Calculated properties

GeSiTaTi (010) (Cm), film thickness 5.3 Å by PBE => surface energy γ 1.68 J/m^2
Mg3ZnGe4O12 (C2) by PBE => mean Mg–neighbor distance (6 nearest neighbors) 2.123 angstrom, mean Zn–neighbor distance (6 nearest neighbors) 2.137 angstrom
2H-lead iodide by PBE0@PBE => theoretical min. direct gap 3.600 eV; vs observed: band gap = 2.5 eV (earlier measurements by other methods)
AlInSb2 (P-4m2) by PBEsol => theoretical maximum gap around the Fermi energy 0.484 eV, theoretical energy gap between occupied and unoccupied states 0.484 eV
hafnium oxide, (101) thin film, thickness ≈ 9 Å by HSE06@PBE => electron affinity 1.76 eV
BAs (P63/mmc), sheet, 2 layers by HSE06 => electron affinity 4.61 eV
SbP2 (P21/m), sheet, 1 layer by LDA => cleaving energy 0.66 J/m^2
AgCuGa2O4 (11-20) (P-6m2), film thickness 7.5 Å by PBEsol => electron affinity 4.33 eV
F4MgNi (100) (Cmmm), film thickness 13.2 Å by PBEsol => total magnetic moment per atom 0.33 μ_B/atom
titanium monosilicide (100) (Cmmm), film thickness 9.0 Å by LDA => electronic DOS in a window of about ±0.2 eV centered on the Fermi energy 0.825 states/eV per atom
Ga2SbBi (R3m), (11-20) surface, 9.0 Å film by PBE => surface energy γ 0.36 J/m^2
AlC2Nb3 (P63/mmc), neutral niobium vacancy defect (3-fold site), relative to the pure elements, supercell of 48 atoms by r2SCAN => defect formation enthalpy ΔHf 3.86 eV